According to GGA-PBEsol, CaCu2Al2 in I4/mmm, tetragonal has a density of 4.22 g/cm³ and a states at Fermi level of 0.52 per eV per atom.
According to r2SCAN+rVV10, LiBeBr3 in P4_2/mnm, tetragonal has a static dielectric constant of 4.4.
At the G0W0@r2SCAN level, Ge2Sb2Te5 in R-3m, rhombohedral (start: r²SCAN) shows a least direct gap by G0W0 from r2SCAN of 0.77 eV and an excess of the least direct gap over the band gap by G0W0 from r2SCAN of 0.05 eV. As measured, Ge2Sb2Te5 (hexagonal, P-3m1) has an optical gap of 0.5 eV.
At the r2SCAN, averaged at 300 K level, Rb2Cd2Si2O7 in P-31m, trigonal shows a mean hole mass of 2.25 mₑ.
At the GGA-PBEsol level, CaCuH3 in Pm-3m, cubic shows a volume of 9.1 Å³ per atom.
At the r2SCAN+rVV10 level, CaBeSi in I4_1md, tetragonal shows a magnetic moment of 0.00 μB per atom.
According to r2SCAN+rVV10, LuBi2O4I in P4/mmm, tetragonal has a magnetic moment of 0.00 μB per atom.
At the r²SCAN level, LuGaF6 in R-3, rhombohedral shows a volume of 14.6 Å³ per atom.
According to r2SCAN+rVV10 with independent particles and HSE06's gap, where absorption reaches 1 per μm, Ag5Hg4P8Cl5 in C2/m, monoclinic (remark: by direct transitions alone, 0.57 eV above the indirect gap) has a photon energy at which absorption reaches 1 per μm of 2.53 eV.
According to r²SCAN, L12 Fe3Pt has a formation energy of -0.15 eV per atom.
At the optB86b-vdW level, K2PbI2F2 in I4/mmm shows a formation energy of -1.89 eV per atom.
At the GGA-PBEsol level, Co2Rh2CuB2 in Cmmm, orthorhombic shows a resistivity at 300 K of a square wire 8 nm wide of 25.6 μΩ cm.
At the G0W0 with the Bethe-Salpeter equation (from r2SCAN) level, LiPHF5 in P1, triclinic shows a calculated optical gap by G0W0 and the Bethe-Salpeter equation of 10.38 eV, an energy of the lowest direct exciton by G0W0 and the Bethe-Salpeter equation of 10.40 eV and a calculated binding energy of the exciton that the optical gap counts of 2.88 eV.
According to r²SCAN, Zn(SeCN)2 in Fdd2, orthorhombic has a formation energy of 0.14 eV per atom.
According to r²SCAN, C49 ZrSi2 has a phonon-limited resistivity at 300 K of 17.1 μΩ cm. In experiments on it, the resistivity is 35 μΩ cm (295 K).
According to r²SCAN, BaInSn in P-6m2 has a volume of 35.3 Å³ per atom.
At the GGA-PBE level, Ti4Ru3Cu2 in I4/mmm, tetragonal shows a formation energy of -0.54 eV per atom.
At the r²SCAN level, Ba2ZrSi2O8 in Immm, orthorhombic shows a formation energy of -3.28 eV per atom.
According to DD-r2SCANH with spin-orbit coupling, PdBrCl in P2_1/c, monoclinic has a calculated band gap of 2.07 eV.
At the r²SCAN level, RhBi2 in P21/c shows a width of the hyperbolic range of photon energy of 0.00 eV, a chroma C* of 2, a lightness L* of 80, a redness a* of 0.00, a yellowness b* of -2 and a least plasma energy over polarisations of 1.40 eV.
At the r2SCAN+U level, Li2NiMnO4 in P2/m shows a density of 4.62 g/cm³ and an energy above competing phases of 38 meV/atom.
According to HSE, K4OBr2 in C2/m, monoclinic has a calculated least direct gap of 2.95 eV.
At the HSE level, Rb2KAs in Fm-3m, cubic shows a calculated least direct gap of 1.27 eV.
According to HSE, Al2BP3O12 in C2, monoclinic has a calculated band gap of 8.10 eV.